Calculated properties

Calculations on CsAsH (C2/m, no. 12) with DFT (r2SCAN) yield an E_f of -0.41 eV per atom. Calculations on Co3Ge2S2 (R-3m, no. 166) with MACE-MPA-0 (machine-learned potential) yield an average volume per atom of 14.1 Å³/atom. With PET-OMat-S+D3(BJ) (machine-learned potential), we obtain for CH4N2Se (Pmc2_1, no. 26) an average volume per atom of 11.5 Å³/atom. With DFT (r2SCAN), we obtain for Ni6Ga2Zn (C2/m, no. 12) an average volume per atom of 11.4 Å³/atom. Calculations on La2Ir3PdSi4 (P-4m2, no. 115) with DFT (r2SCAN) (remark: without LO-TO splitting) yield a maximum zone-center phonon frequency (no LO-TO splitting) of 340 cm^-1. With DFT (r2SCAN), we obtain for Pt7Al (Fm-3m, no. 225) (at 2 GPa) a unit-cell edge length a of 7.819 Å, a ρ of 19.35 g/cm^3, an avg. NN distance rNN of 2.764 Å, a min. Pt–1NN distance of 2.764 Å, a longest Pt–X distance (X = first-shell neighbor) of 2.764 Å and a ΔV/V0 of -0.761 %. Calculations on beta-Li3TaO4 (-2% uniaxial strain along [100]) with MACE-MPA-0 (machine-learned potential) yield an average volume per atom of 9.6 Å³/atom. Experimentally, unstrained Li3TaO4 (C2/c) has a volume of 9.43 Å³/atom (293 K, diffraction). Calculations on As4Se2S3 (C2/c, no. 15) (-3.6% uniaxial strain along [100], other dimensions held) with revPBE0 yield a calculated band gap Eg of 1.91 eV.